First-principles data

When ZrZn<sub>4</sub>P<sub>2</sub>As<sub>2</sub> (space group No. 123) is calculated with LAK, the N(E) within ~0.2 eV of E<sub>F</sub> is 0.111 states/eV per atom.
We ran DFT-PBE on MoYSe<sub>3</sub> (space group No. 156) (+3.6% biaxial strain in the (0001) plane) and found that its N(E) within ~0.2 eV of E<sub>F</sub> is 0.450 states/eV per atom, its spin polarization near E<sub>F</sub> is -40.89 % and its highest spin moment of any atom is 1.354 μ_B.
We ran DFT-PBE on AuScHg2 (space group Fm-3m) and found that its N(E) within ~0.2 eV of E<sub>F</sub> is 0.435 states/eV per atom, its average v<sub>F</sub> is 7.050 10⁵ m/s, its polycrystalline shear modulus in the Voigt-Reuss-Hill approximation is 15.08 GPa, its VRH Young's modulus is 42.78 GPa, its C<sub>11</sub> is 88.42 GPa and its C<sub>12</sub> is 86.57 GPa.
We ran DFT-PBE on α-MoSi<sub>2</sub> (-1% biaxial strain in the (110) plane) and found that its N(E) within ~0.2 eV of E<sub>F</sub> is 0.083 states/eV per atom, its energy relative to the unstrained structure is 4.756 meV atom⁻¹ and its mean in-plane stress (negative in compression) is -5.619 GPa.
When cubic NbC is calculated with PBE+SOC, the N(E) within ~0.2 eV of E<sub>F</sub> is 0.369 states/eV per atom, the average v<sub>F</sub> is 7.977 10⁵ m/s, the polycrystalline shear modulus in the Voigt-Reuss-Hill approximation is 202.5 GPa, the VRH Young's modulus is 496.5 GPa, the C<sub>11</sub> is 659.6 GPa and the C<sub>12</sub> is 122.7 GPa. In experiments on it, the shear modulus is 198 GPa (room-temperature experiment of Brown et al. 1966), the Young's modulus is 580 GPa, the C11 is 620 GPa (rock salt, single crystal) and the C12 is 200 GPa (rock salt, single crystal).
We ran LDA+SOC on hcp Ag and found that its N(E) within ~0.2 eV of E<sub>F</sub> is 0.298 states/eV per atom and its average v<sub>F</sub> is 12.49 10⁵ m/s.
When NiPtTe<sub>2</sub> (space group No. 160) (+1% biaxial strain in the (0001) plane, other dimensions held) is calculated with PBE+D3(BJ), the N(E) within ~0.2 eV of E<sub>F</sub> is 0.525 states/eV per atom, the average v<sub>F</sub> is 6.848 10⁵ m/s, the energy relative to the unstrained structure is 2.718 meV atom⁻¹ and the mean in-plane stress (negative in compression) is 2.104 GPa.
We ran DFT-PBE on Cu<sub>3</sub>Ni (space group No. 12) (+2.25% biaxial strain in the (001) plane, other dimensions held) and found that its N(E) within ~0.2 eV of E<sub>F</sub> is 0.542 states/eV per atom.
When ZrTaC (space group No. 156) (on the lattice of TaVC) is calculated with DFT-PBE, the N(E) within ~0.2 eV of E<sub>F</sub> is 0.636 states/eV per atom and the average v<sub>F</sub> is 3.862 10⁵ m/s.
We ran PBE+D3(BJ) on AuInSTe (space group R3m) and found that its N(E) within ~0.2 eV of E<sub>F</sub> is 0.075 states/eV per atom.
We ran MS2 on VNbSe4 (space group Cmmm) and found that its N(E) within ~0.2 eV of E<sub>F</sub> is 0.537 states/eV per atom, its spin polarization near E<sub>F</sub> is 40.48 % and its highest spin moment of any atom is 1.436 μ_B.
When AuCo<sub>2</sub> (space group No. 194) (at 6 GPa) is calculated with DFT-PBEsol, the N(E) within ~0.2 eV of E<sub>F</sub> is 1.529 states/eV per atom, the spin polarization near E<sub>F</sub> is -78.74 % and the highest spin moment of any atom is 1.781 μ_B.
We ran PW91 on RuCo (space group R-3m) (remark: not the ground state) and found that its N(E) within ~0.2 eV of E<sub>F</sub> is 1.358 states/eV per atom, its average v<sub>F</sub> is 4.116 10⁵ m/s, its spin polarization near E<sub>F</sub> is -5.89 % and its highest spin moment of any atom is 0.898 μ_B.
We ran DFT-PBE on Ir<sub>3</sub>Pt<sub>2</sub>CoFe<sub>2</sub> (space group No. 25) and found that its N(E) within ~0.2 eV of E<sub>F</sub> is 1.034 states/eV per atom, its spin polarization near E<sub>F</sub> is 9.16 % and its highest spin moment of any atom is 2.899 μ_B.
We ran GFN1-xTB (tight binding) on Si<sub>3</sub>CGe<sub>2</sub> (space group No. 156) (-1% biaxial strain in the (10-10) plane) and found that its N(E) within ~0.2 eV of E<sub>F</sub> is 0.071 states/eV per atom, its energy relative to the unstrained structure is -11.12 meV atom⁻¹ and its mean in-plane stress (negative in compression) is 1.248 GPa.
We ran optB88-vdW on BiAuH<sub>4</sub> (space group No. 65) (at 4.5 GPa) (remark: doubtful: the k-mesh, or the interpolation on it, may be too coarse) and found that its N(E) within ~0.2 eV of E<sub>F</sub> is 0.210 states/eV per atom.
When SnPbAg<sub>2</sub>S<sub>4</sub> (space group No. 12) is calculated with DFT (LDA), the N(E) within ~0.2 eV of E<sub>F</sub> is 0.222 states/eV per atom.
We ran r²SCAN+rVV10 on NbSnS<sub>2</sub>Se<sub>2</sub> (space group No. 156) (at 8 GPa) and found that its N(E) within ~0.2 eV of E<sub>F</sub> is 0.443 states/eV per atom.
We ran revTPSS on rock-salt HfN (space group No. 225) and found that its N(E) within ~0.2 eV of E<sub>F</sub> is 0.302 states/eV per atom and its average v<sub>F</sub> is 10.98 10⁵ m/s.
When Al<sub>2</sub>TiScO<sub>6</sub> (space group No. 164) (on the lattice of ScYAl2O6) is calculated with DFT-PBE, the N(E) within ~0.2 eV of E<sub>F</sub> is 0.274 states/eV per atom, the spin polarization near E<sub>F</sub> is 100 % and the highest spin moment of any atom is 0.737 μ_B.
We ran DFT-PBE on AuInO (space group No. 67) and found that its N(E) within ~0.2 eV of E<sub>F</sub> is 0.089 states/eV per atom.
When V<sub>2</sub>Mo (space group No. 227) is calculated with DFT-r2SCAN, the N(E) within ~0.2 eV of E<sub>F</sub> is 0.558 states/eV per atom, the polycrystalline shear modulus in the Voigt-Reuss-Hill approximation is 80.96 GPa, the VRH Young's modulus is 216.9 GPa, the C<sub>11</sub> is 339.9 GPa, the C<sub>12</sub> is 168.5 GPa and the C<sub>44</sub> is 77.93 GPa.
When NbWCo4 (space group F-43m) is calculated with DFT-PBEsol, the N(E) within ~0.2 eV of E<sub>F</sub> is 1.683 states/eV per atom, the spin polarization near E<sub>F</sub> is -6.82 % and the highest spin moment of any atom is 0.183 μ_B.
When HgPdMgLi (space group No. 216) is calculated with optB86b-vdW, the N(E) within ~0.2 eV of E<sub>F</sub> is 0.352 states/eV per atom and the average v<sub>F</sub> is 9.460 10⁵ m/s.